{"compound": "Al2FeMn", "space_group": "I4/mmm", "method": "r²SCAN", "formation energy from the elements [eV/atom]": -0.29}
{"compound": "(10-14) ordered CdTe0.125S1.875 surface", "space_group": "R3", "method": "r2SCAN+rVV10", "surface energy σ [J m-2]": 0.65}
{"compound": "Al9ZnBa6", "space_group": "P3m1", "method": "r²SCAN", "crystallographic density D_x [g/cm3]": 4.01, "ΔE vs. competing phases [meV per atom]": 3, "cohesive energy of the solid [eV/atom]": 3.17, "DOS(E_F) [per eV per atom]": 0.23}
{"compound": "InAlS2", "space_group": "P63mc", "system": "Cd on In's site", "method": "r2SCAN+rVV10, against HSE06's band edges", "donor level below the CBM [eV]": 0.86, "dopant acceptor ionization energy E_A − E_V [eV]": 1.13, "depth ΔE of the deepest defect level from the closer of E_c and E_v [eV]": 0.86}
{"compound": "Al7CuAg7BTe16", "space_group": "P2", "method": "HSEsol", "volume per atom [Å3/atom]": 28.9}
{"compound": "Ti7Si16TeO48", "space_group": "P2", "method": "r2SCANh", "magnetic moment [Bohr magnetons per atom]": 0.00}
{"compound": "(001) Cd4AuAlB4F28 surface", "space_group": "P-1", "method": "r2SCAN+rVV10", "ionization potential (semilocal DFT) [eV]": 11.00, "electron affinity (semilocal DFT) [eV]": 9.07}
{"compound": "Mg7MoSn8Sb16", "space_group": "P-4", "system": "(101) surface", "method": "r2SCAN+rVV10", "surface energy σ [J m-2]": 0.53}
{"compound": "LiCaH3", "space_group": "P63/mmc", "method": "r2SCAN+rVV10", "shear modulus [GPa]": 29, "modulus of elasticity [GPa]": 70}
{"compound": "NiCu3Te4", "space_group": "I-42m", "method": "r2SCAN+rVV10", "crystallographic density D_x [g/cm3]": 6.56, "ΔE vs. competing phases [meV per atom]": 98, "cohesive energy of the solid [eV/atom]": 3.45, "DOS(E_F) [per eV per atom]": 0.74}
{"compound": "Nd2Si2O7", "space_group": "P-1", "method": "HSE06, of the electrons alone, at long wavelengths", "refractive index (RI)": 1.808, "birefringence Δn": 0.030}
{"compound": "ZnMn(BO3)2", "space_group": "R-3", "method": "r2SCAN+rVV10", "magnetic moment [Bohr magnetons per atom]": 0.00}
{"compound": "MoNb2O8", "space_group": "Cmcm", "method": "r2SCAN+rVV10", "volume per atom [Å3/atom]": 13.8}
{"compound": "AgSrTe2", "space_group": "P4/nmm", "method": "r²SCAN", "formation energy from the elements [eV/atom]": -0.99}
{"compound": "ZrRhIr2Au2", "space_group": "C2/m", "method": "r²SCAN", "volume per atom [Å3/atom]": 16.1}
{"compound": "Al3TeSeS", "space_group": "P1", "method": "the study of doping limits (r2SCAN+rVV10, against HSE06's band edges)", "E_F − E_V at the p-type doping limit [eV]": -0.32}
{"compound": "W4NaSi9P15", "space_group": "P-3m1", "method": "r2SCAN+rVV10", "Wulff-averaged surface energy [J m-2]": 0.56, "area fraction of the dominant facet family in the Wulff shape [%]": 73, "ECS flatness": 5.26, "elongation of the equilibrium crystal habit": 1, "sphericity of the equilibrium crystal shape": 0.60, "formation energy ΔE_f for a 5 nm crystallite [eV/atom]": -0.150}
{"compound": "Sn15Be8TiMg8P32", "space_group": "P-4", "method": "r2SCANh", "volume per atom [Å3/atom]": 22.1}
{"compound": "Zn2Al2S5", "space_group": "P21", "method": "r²SCAN", "shear modulus [GPa]": 30, "modulus of elasticity [GPa]": 74}
{"compound": "stannite-type SnZnCu2S4", "system": "temperature: 300", "observed": "thermal conductivity = 3 W/(m K) (300 K, measured total conductivity of a poor electrical conductor)", "method": "Boltzmann equation in r2SCAN", "mean κ_lat at T = 300 K obtained by solving the phonon Boltzmann equation with r2SCAN force constants [W/mK]": 9.84, "minimum over directions of the lattice thermal conductivity κ_l at 300 K from r2SCAN Boltzmann transport [W/mK]": 9.48, "ratio of largest to smallest principal lattice thermal conductivity at 300 K from the phonon Boltzmann equation at the r²SCAN level": 1.06, "r2SCAN BTE mode-averaged phonon linewidth normalized by frequency at 300 K [%]": 1.98, "coherence fraction κ_C/(κ_P + κ_C) at 300 K from r2SCAN BTE calculations [%]": 1.63}
{"compound": "RuAcO3", "space_group": "Pnma", "method": "r2SCAN+U", "formation energy from the elements [eV/atom]": -2.40}
{"compound": "GaLi5Ge2O8", "space_group": "P21", "method": "r²SCAN", "shear modulus [GPa]": 43, "modulus of elasticity [GPa]": 110}
{"compound": "Cs2Cu2TiGeO6", "space_group": "P21/m", "method": "r2SCAN+rVV10", "volume per atom [Å3/atom]": 19.6}
{"compound": "P2S7", "space_group": "P-1", "method": "r2SCAN+D4", "volume per atom [Å3/atom]": 24.2}
{"compound": "SrMo2O12As2", "space_group": "P21/c", "system": "point defect F_O", "method": "the study of a defect in HSE06 (with r2SCAN's lattice and size correction)", "HSE06 defect acceptor level above the VBM [eV]": 4.40, "HSE06-calculated depth ΔE of the deepest defect level from the closer of E_c and E_v [eV]": 1.78, "HSE06 fluorine donor ionization energy [eV]": 1.78}
{"compound": "Mg2Sc2SbN5", "space_group": "P-1", "system": "Zn on Sc's site", "method": "the study of a defect (r2SCAN+rVV10, against HSE06's band edges)", "ΔE_f of the defect at midgap under optimal growth conditions for its formation [eV]": 0.56}
{"compound": "Sm3ReO8", "space_group": "P21/c", "method": "r²SCAN", "compression modulus [GPa]": 152}
{"compound": "B3As2P", "space_group": "Cc", "system": "interstitial H", "method": "the study of a defect (r2SCAN, against HSE06's band edges)", "ΔE_f of the defect at midgap under optimal growth conditions for its formation [eV]": 2.95}
{"compound": "TcTiSb", "space_group": "F-43m", "method": "r²SCAN", "volume per atom [Å3/atom]": 19.8}
{"compound": "Sc2Pt2In", "space_group": "P42/mnm", "method": "PBEsol", "formation energy from the elements [eV/atom]": -1.05}
{"compound": "KInB2N2", "space_group": "P-3m1", "method": "r²SCAN", "crystallographic density D_x [g/cm3]": 2.59, "ΔE vs. competing phases [meV per atom]": 15, "cohesive energy of the solid [eV/atom]": 5.19, "DOS(E_F) [per eV per atom]": 0.13}
{"compound": "ordered GaGeSe0.5S0.5", "space_group": "R3m", "method": "r2SCAN+rVV10", "volume per atom [Å3/atom]": 23.1}